Simulation summary

According to rMS-RPBEl, Sc2CH2 in P-3m1 (+1% biaxial strain in the (0001) plane) has a volume of 11.2 Å³/atom.
At the PET-OMat-S+D3(BJ) (machine-learned potential) level, β-InSe in P63/mmc (+1% uniaxial strain along [1-100]) shows a volume of 29.7 Å³/atom.
According to PET-OMat-S (machine-learned potential), CoPt3Al4 in R3 has a volume of 14.2 Å³/atom.
According to PBEsol, RhLiCu4 in F-43m has a volume of 12.3 Å³/atom.
At the HSE06 level, YNiCuSi2 in I-4m2 shows a volume of 15.2 Å³/atom.
According to r²SCAN, Pb7Sn3 in C2/m has a volume of 30.1 Å³/atom.
At the SCAN level, ZrCd2 in Fddd shows a volume of 21.5 Å³/atom.
At the PET-MAD-S 1.6 (machine-learned potential) level, Cu2Al3 in P-3m1 (ε_[11-20] = +2%, uniaxial) shows a volume of 14.7 Å³/atom.
According to PET-OMAD-S+D3(BJ) (machine-learned potential), Mg2ZnCdSe4 in Cm (+2% biaxial strain in the (010) plane) has a volume of 25.3 Å³/atom.
According to OFR2, HfZr2N in C2 has a volume of 17.7 Å³/atom.
At the PET-OMat-S (machine-learned potential) level, AlBN2 in P-4m2 (ε_[100] = -1.5%, uniaxial) shows a volume of 8.0 Å³/atom.
According to r²SCAN, CsRb2TeF in P4/mmm has a volume of 36.0 Å³/atom.
At the r²SCAN level, SnCuGe in F-43m shows a volume of 19.5 Å³/atom.
At the PBEsol level, Sc3As2 in R-3m shows a volume of 22.0 Å³/atom. Experiment gives Sc3As2 (Pnma) a volume of 20.49 Å³/atom (diffraction).
At the PBEsol level, Sn2Cd2Se3Te in Pm shows a volume of 31.0 Å³/atom.
At the PET-MAD-S 1.6 (machine-learned potential) level, CaZn3Al4 in P4/mmm shows a volume of 18.4 Å³/atom.
At the PBEsol level, Ir2CuAl in P4mm shows a volume of 13.1 Å³/atom.
According to TM, RuSn2 in I4/mcm has a volume of 19.2 Å³/atom. In experiments on RuSn2 (I4/mcm), the volume is 19.37 Å³/atom (diffraction).
According to GAM, ordered Rb2S0.5Se0.5 in P4/mmm (+1% isotropic strain within the (001) plane) has a volume of 43.4 Å³/atom.
At the OFR2 level, Nb2Ga3Pd3 in C222 shows a volume of 15.3 Å³/atom.
According to r²SCAN, Ba2ZrMnO6 in Fm-3m (remark: not the ground state) has a volume of 13.2 Å³/atom.
According to vdW-DF3-opt1, Hg4Zn4Se5S3 in P1 has a volume of 24.3 Å³/atom.
At the SOGGA level, Hf2Zr8CuAu in I4/mmm shows a volume of 20.6 Å³/atom.
At the HSE06 level, MgSn2Sb2 in Cmc21 shows a volume of 28.7 Å³/atom.
At the PET-MAD-S 1.6 (machine-learned potential) level, Ga3AlP4 in R3m shows a volume of 20.3 Å³/atom.
At the r2SCAN+SOC level, K2NaZnF6 in Fm-3m shows a volume of 14.1 Å³/atom.
At the PBEsol level, CuNi3In4 in Im-3m shows a volume of 15.2 Å³/atom.
According to BEEF-vdW, ZrTa2Si2 in P4/mbm has a volume of 16.7 Å³/atom.
At the optPBE-vdW level, NbAgNi4 in F-43m shows a volume of 12.9 Å³/atom.
According to SevenNet-0 (machine-learned potential), TaPd in P4/nmm (ε_[100] = +1.6%, uniaxial) has a volume of 16.8 Å³/atom.
According to PBEsol, Nb5Pt in C2/m has a volume of 17.1 Å³/atom.
At the PBEsol level, Pt5Ge in C2/m shows a volume of 15.1 Å³/atom.